Computed values

HSE run on cubic rubidium germanium tribromide (Pm-3m, no. 221) finished: calculated minimum direct band gap = 0.87 eV
HSE run on SrTa2O6 (strontium metatantalate) (Pnma, no. 62) finished: calculated minimum direct band gap = 4.84 eV, bandgap calculated with spin–orbit coupling (SOC) = 4.82 eV, crystallographic density D_x = 7.63 g/cm³, formation energy with respect to competing phases = -27 meV per atom; vs observed: band gap = 4.4 eV (orthorhombic), band gap = 4.4 eV (powder, diffuse-reflection absorption spectroscopy)
r²SCAN run on Li2TiSiO5 (P-1) finished: calculated minimum direct band gap = 3.75 eV
HSE run on F2Hg3 (I4/mmm, no. 139) finished: calculated minimum direct band gap = 1.75 eV
HSE run on RbFeMo2O8 (P-3m1) finished: calculated minimum direct band gap = 3.94 eV, crystallographic density D_x = 3.53 g/cm³
r²SCAN run on F6K2MgPd (P4/mmm, no. 123) finished: calculated minimum direct band gap = 1.92 eV
HSE run on AlCdInTe4 (P3m1, no. 156) finished: calculated minimum direct band gap = 0.86 eV, crystallographic density D_x = 5.20 g/cm³, formation energy with respect to competing phases = 96 meV per atom
HSE run on SrTi(BO3)2 (P-31c) finished: calculated minimum direct band gap = 4.88 eV
HSE run on NaBC2O6 (C2) finished: calculated minimum direct band gap = 8.21 eV
HSE run on Na2PdI4 (P4/mmm) finished: calculated minimum direct band gap = 1.56 eV
HSE run on Mn2O6RuTi (R3, no. 146) finished: calculated minimum direct band gap = 1.43 eV, crystallographic density D_x = 5.41 g/cm³
HSE run on AsITe (P3m1, no. 156) finished: calculated minimum direct band gap = 1.56 eV
HSE run on Sr3Tm2O6 (R3) (remark: 4f levels left out) finished: calculated minimum direct band gap = 5.11 eV
HSEsol run on AlInLi2Te4 (I-4, no. 82) finished: calculated minimum direct band gap = 2.74 eV, crystallographic density D_x = 4.51 g/cm³, formation energy with respect to competing phases = -1 meV per atom
HSE run on vacancy-ordered double perovskite cesium hexachlorostannate(IV) finished: calculated minimum direct band gap = 3.78 eV; vs observed: optical gap = 4.53 eV (powder, diffuse reflectance)
r2SCAN+U run on BaF6V2 (P63/mmc, no. 194) finished: calculated minimum direct band gap = 3.22 eV
HSE run on PbBiO2F (P-1) finished: calculated minimum direct band gap = 3.23 eV
HSE run on Cl4TeTl2 (P4/mmm, no. 123) finished: calculated minimum direct band gap = 2.06 eV
r²SCAN run on MoN2Zn (P63/mmc, no. 194) finished: calculated minimum direct band gap = 1.67 eV
HSE run on witherite (BaCO3) (Pnma) finished: calculated minimum direct band gap = 6.29 eV, crystallographic density D_x = 4.25 g/cm³, formation energy with respect to competing phases = -400 meV per atom; vs observed: density = 4.3 g/cm³ (witherite)
r2SCAN+rVV10 run on AsISe (C2/m, no. 12) finished: calculated minimum direct band gap = 1.35 eV
r²SCAN run on CaF2 (calcium difluoride) (P42/mnm, no. 136), spin polarization neglected finished: calculated minimum direct band gap = 7.60 eV; vs observed: CaF2 (Fm-3m): smallest direct gap = 12.1 eV (far-UV reflectance)
r2SCAN+rVV10 run on K2PtTe2 (Immm) finished: calculated minimum direct band gap = 1.57 eV
HSE run on KLi2NbO4 (I-42m) finished: calculated minimum direct band gap = 6.96 eV
HSE run on FKRaTe (P4/nmm, no. 129) finished: calculated minimum direct band gap = 2.84 eV, crystallographic density D_x = 5.21 g/cm³, formation energy with respect to competing phases = 89 meV per atom
PBE0 run on CrO2Sr (P4/mmm, no. 123) finished: calculated minimum direct band gap = 3.27 eV, crystallographic density D_x = 5.24 g/cm³
HSE run on LiZnN (Pnma) finished: calculated minimum direct band gap = 1.94 eV, crystallographic density D_x = 4.88 g/cm³, formation energy with respect to competing phases = 41 meV per atom; vs observed: LiZnN (F-43m): band gap = 1.98 eV (photoacoustic spectroscopy); LiZnN (antifluorite type, F-43m): density = 4.61 g/cm³
r2SCAN+rVV10 run on KS4YZr (Pmma, no. 51) finished: calculated minimum direct band gap = 1.90 eV
HSE run on BaGa2Te4 (I422, no. 97) finished: calculated minimum direct band gap = 1.54 eV
GGA-PBE run on BaTaO2N (P3121) finished: calculated minimum direct band gap = 1.60 eV
GGA-PBE run on LaGeTaO6 (P312) finished: calculated minimum direct band gap = 3.37 eV
r2SCAN+U run on Cr3F7 (C2/c, no. 15) finished: calculated minimum direct band gap = 1.68 eV